Simulation summary

crystal & space group & system & theory & remark & result & expt. \\
\hline
CRu₄Si₃ & R3 & - & PBEsol & doubtful: the gap is so narrow that the bands may be crossed or inverted & calculated bandgap energy 0.04 eV & - \\
AgIr & R-3m & - & PBE & - & E_f 0.37 eV/atom & - \\
disilicon dinitride oxide & Imm2 & - & MACE-MPA-0 (machine-learned potential) & - & atomic volume 12.5 Å^3/atom & Si2N2O (Cmc21): volume = 11.81 Å³/atom (diffraction) \\
Co & Fm-3m & - & LDA & - & Debye temperature derived from elastic moduli 549.9 K & Debye temperature = 410 K (cubic) \\
antimony selenide & Pnma & - & PBE+D3(BJ) & - & crystallographic density Dx 6.057 g cm⁻³; average distance from each atom to its closest neighbor 2.692 Å; lattice parameter a 11.68 Å; b-axis length 3.989 Å; c-axis lattice parameter 11.31 Å; average first-shell bond length around the Se site 2.882 Å & density = 5.81 g/cm³ (orthorhombic, 298 K), a = 11.68 Å (300 K, on the paper's own axes) \\
ordered In₀.₂₅Ga₀.₇₅Te₀.₂₅Se₀.₇₅ & P3m1 & -2.4% biaxial strain in the (0001) plane, other dimensions held & PBE0@PBE & - & calculated bandgap energy 2.11 eV & - \\
PbSe₄SnZn & I-4 & +1% uniaxial strain along [001] & PBEsol & - & calculated smallest direct gap 1.156 eV & - \\
lutetium hafnate & Fd-3m & on the lattice of Lu2Ti2O7 & PBE & - & calculated bandgap energy 2.79 eV & - \\
vacancy-ordered double perovskite rubidium hexabromostannate & Fm-3m & at 1 GPa & PBEsol & - & calculated smallest direct gap 0.926 eV & - \\
AgTi₂ & I4/mmm & +2% biaxial strain in the (001) plane, other dimensions held & EAM (force field) & - & E_strain 8.870 meV/atom; mean in-plane stress σ∥ (positive = tensile) 3.761 GPa & - \\
Al4NP2As & R3m & - & r2SCAN & - & conduction-band effective mass 0.19 m₀ & - \\
Ba₂BiPSr & P4/mmm & - & r2SCAN & - & calculated bandgap energy 0.00 eV & - \\
Sn2SiGe3 & Imm2 & - & rSCAN & - & calculated bandgap energy 0.00 eV & - \\
lead metastannate & I4/m & - & PBEsol & - & E_f -1.43 eV/atom & - \\
ordered In₀.₅Sc₀.₅N & P3m1 & - & PW91 & - & orientationally averaged effective hole mass (harmonic average) 0.759 m₀ & - \\
iron monosilicide & P2₁3 & on the lattice of RuSi & PBEsol & - & c44 86.92 GPa; maximum spin magnetic moment on a single atom 1.148 Bohr magnetons; ν (Hill average) 0.151; polycrystalline longitudinal sound velocity 5.575 km/s; vt (polycrystal) 3.575 km/s; Debye temperature derived from elastic moduli 498.5 K & unstrained FeSi (P213): C44 = 125.2 GPa (single crystal, 300 K); unstrained FeSi (epsilon, P213): Debye temperature = 494 K (from Mössbauer f-factor, 300-850 K, Mössbauer spectroscopy) \\
As₆InSc₂Y₃ & P3m1 & - & LDA & - & density of electronic states g(E) within roughly 0.4 eV on either side of the Fermi level 0.215 states/eV per atom & - \\
N₇Sc₆Y & R-3m & - & PET-OMat-S (machine-learned potential) & - & c44 139.2 GPa; ν (Hill average) 0.195; polycrystalline longitudinal sound velocity 9.140 km/s; vt (polycrystal) 5.626 km/s; Debye temperature derived from elastic moduli 807.8 K & - \\
S₄WZr & P2/m & at 1.5 GPa & GFN1-xTB (tight binding) & doubtful: it relaxed to a cell whose proportions differ from the given one's by over 8% & atomic volume 18.4 Å^3/atom & - \\
lanthanum copper oxyselenide & P4/nmm & -1.5% biaxial strain in the (110) plane & PBEsol0 & - & calculated smallest direct gap 3.302 eV & unstrained LaCuOSe (P4/nmm): band gap = 2.8 eV (direct) \\
GeO₈Si₂Zr & I-4 & - & PBEsol & - & conduction-band effective mass 0.43 m₀ & - \\
Ba₃Mn₂S₈ & R-3m & - & PBEsol & not the ground state & atomic volume 24.1 Å^3/atom & - \\
fluorite-type germanium dioxide & - & - & PBE+D3(BJ) & doubtful & density of electronic states g(E) within roughly 0.2 eV on either side of the Fermi level 0.033 states/eV per atom & - \\
β-NOTa & P2₁/c & - & PBE & - & atomic volume 10.9 Å^3/atom & volume = 10.76 Å³/atom (diffraction) \\